SnHf2GeO8 [No. 65], +1% biaxial strain in the (001) plane, other dimensions held
functional: PBE
calculated band gap: 1.73 eV

CuPt-ordered InGaSb2 [R3m]
functional: MACE-MPA-0+D3(BJ) (machine-learned potential)
shear modulus (Hill average): 20.44 GPa
Young's modulus (Hill average): 53.73 GPa
energy relative to the P3m1 structure: 4.34 meV/atom
Poisson's ratio (Hill average): 0.314
Vickers hardness (empirical estimate): 3.086 GPa
longitudinal speed of sound in a polycrystal: 3.670 km/s

LuSi2NbO8 [I-4m2], +1.5% biaxial strain in the (001) plane
functional: HSE06@PBE
calculated smallest direct gap: 5.053 eV

PtBi (platinum monobismuthide) [No. 194], on the lattice of PtSn
functional: revPBE+SOC
density of states within about 0.2 eV of the Fermi level: 0.419 states/eV per atom
mean Fermi velocity: 8.335 10⁵ m/s

GeSi5 [Cm], -1.2% biaxial strain in the (001) plane
functional: r2SCAN
volume: 21.6 Å³/atom

HfSi4Ge5 [No. 119]
functional: SevenNet-0 (machine-learned potential)
volume: 22.9 Å³/atom

NbWCSi [No. 160]
functional: PET-OMAD-S (machine-learned potential)
lowest optical phonon at the zone centre (negative if imaginary): 124.1 cm⁻¹

InGa2AlAs4 [R3m]
functional: PBEsol
volume: 24.1 Å³/atom

alpha-trisilicon tetranitride, +2% biaxial strain in the (0001) plane
functional: GFN1-xTB (tight binding)
calculated band gap: 4.42 eV
experiment: unstrained Si3N4 (P31c): optical gap = 5.6 eV (powder, diffuse reflectance edge)

Mg2Co [No. 164]
functional: PET-OMat-S (machine-learned potential)
elastic constant C44: 18.67 GPa
Poisson's ratio (Hill average): 0.383
longitudinal speed of sound in a polycrystal: 4.607 km/s
transverse speed of sound in a polycrystal: 2.009 km/s
elastic Debye temperature: 262.2 K

TiSiN2O [No. 9], -1% uniaxial strain along [001]
functional: HSEsol
calculated smallest direct gap: 3.789 eV

PbTiCl6 [R3]
functional: LDA
calculated smallest direct gap: 1.925 eV